Crystal	Space group	System	Method	Remark	Result	measured
ZnSnAsP	I212121	(121) surface	r²SCAN+rVV10	-	surface energy 0.91 J/m²	-
orthorhombic NaSb₃O₄I₂	Amm2	-	r2SCAN	-	volume 20.1 Å³ per atom	-
Mg4TeSe3	R3m	-	r²SCAN+rVV10	-	K0 47 GPa	-
Mg8V5O16	C2/m	-	r2SCAN	-	calculated density 4.07 g/cm^3; decomposition energy ΔEd (compound minus competing phases) 102 meV/atom; atomisation energy per atom 5.59 eV per atom	-
orthorhombic Mn₅Co₃ intermetallic	Cmmm	-	PBEsol+DMFT at 600 K with a fixed double counting, paramagnetic	-	DMFT-calculated electronic gap of the paramagnet 0.0 eV; maximum DMFT instantaneous local moment √⟨m_z²⟩ 3.47 μB; DMFT persistent local moment 3.23 μB	-
tetragonal barium molybdate	-	-	r2SCAN	-	calculated density 4.90 g/cm^3; decomposition energy ΔEd (compound minus competing phases) -114 meV/atom; atomisation energy per atom 5.91 eV per atom	density = 4.975 g/cm³ (298 K)
monoclinic MnC₆O₂N₆H₈	C2/m	-	the RPA on the spins' coupling (on r²SCAN+U's orbitals)	too small to rank the orders	E_AFM − EFM (RPA) 0.0 meV per magnetic atom	-
cubic double perovskite strontium aluminum niobate	-	-	r2SCAN	-	shear modulus G 117 GPa; Young's modulus 290 GPa	-
cubic GeTe	Fm-3m	-	r²SCAN+rVV10	-	shear modulus G 47.7 GPa; Young's modulus 111 GPa	GeTe (R3m): shear modulus = 20 GPa (resonant ultrasound spectroscopy at room temperature), Young's modulus = 50.9 GPa (resonant ultrasound spectroscopy at room temperature)
tetragonal copper cadmium gallium telluride (CuCd₂GaTe₄)	I4̄2m	-	a photovoltaic cell's simulation (drift-diffusion, with HSE06's gap and AMSET on r²SCAN's bands)	-	photovoltaic efficiency η under lamplight 9.7 %; PV cell fill factor in lamplight 62 %; short-circuit current per unit incident power under lamp illumination 454 mA/W; open-circuit photovoltage under lamp light 0.34 V	-
orthorhombic potassium magnesium chloride (KMgCl₃)	Pnma	-	r2SCAN	-	volume 24.1 Å³ per atom	-
Ca2Ta2O7	Fd-3m	-	r2SCAN	-	shear modulus G 108 GPa; Young's modulus 266 GPa	-
tetragonal strontium tellurate (SrTeO₄)	I4₁/a	(114) face	r2SCAN	-	surface energy 0.72 J/m²	-
BaLa2Fe2O7	I4/mmm	-	r2SCAN	-	volume 13.4 Å³ per atom	-
monoclinic strontium iridium oxide (Sr₂Ir₃O₈)	C2/m	-	r2SCAN	-	shear modulus G 41 GPa; Young's modulus 111 GPa	-
CeGa2H2	P-3m1	-	r2SCAN	-	shear modulus G 63 GPa; Young's modulus 147 GPa	-
monoclinic sodium antimonide (NaSb)	P2₁/c	-	r2SCAN	-	calculated density 4.03 g/cm^3; decomposition energy ΔEd (compound minus competing phases) -29 meV/atom; atomisation energy per atom 2.27 eV per atom	density = 4.03 g/cm³ (monoclinic, calculated from crystal structure)
CdAl4Sb4S	I-4	-	r²SCAN+rVV10	-	calculated density 4.41 g/cm^3; decomposition energy ΔEd (compound minus competing phases) 78 meV/atom; atomisation energy per atom 3.36 eV per atom	-
cubic MnNiRhSn intermetallic	F4̄3m	-	r2SCAN	-	volume 14.7 Å³ per atom	-
Al8Sb7P	F-43m	(311) surface	r2SCAN	may be polar	surface energy 0.87 J/m²	-
hexagonal titanium niobium sulfide (TiNb₃S₆)	P6₃22	(0001) face	r²SCAN+rVV10	-	workfunction 3.22 eV	-
tetragonal lithium copper indium selenide (LiCuIn₂Se₄)	I4̄	(102) face	r2SCAN	-	surface energy 0.48 J/m²	-
RhPt3	I4/mmm	(112) surface	r2SCAN	-	workfunction 5.52 eV	-
cubic indium bismuthide (InBi)	Fm3̄m	ISPIN = 1	r²SCAN+rVV10	-	calculated density 8.94 g/cm^3; atomisation energy per atom 2.58 eV per atom; electronic DOS g(EF) 0.612 per eV per atom	-